Calculated properties

- Rb4MgBr6 (rubidium magnesium bromide) in R-3c, #167: DFT-HSE06 calculated energy gap 5.28 eV
- BaPd2As2 (barium palladium arsenide) in P4/mmm, #123: DFT-r2SCAN calculated energy gap 0.00 eV [lab value: band gap = 0 eV (a metal, no gap)]
- Zn31SnO16Se16 in C2, #5: r²SCANh calculated energy gap 1.13 eV
- β-SrCN2 in R-3m, #166: DFT-HSE06 calculated energy gap 4.43 eV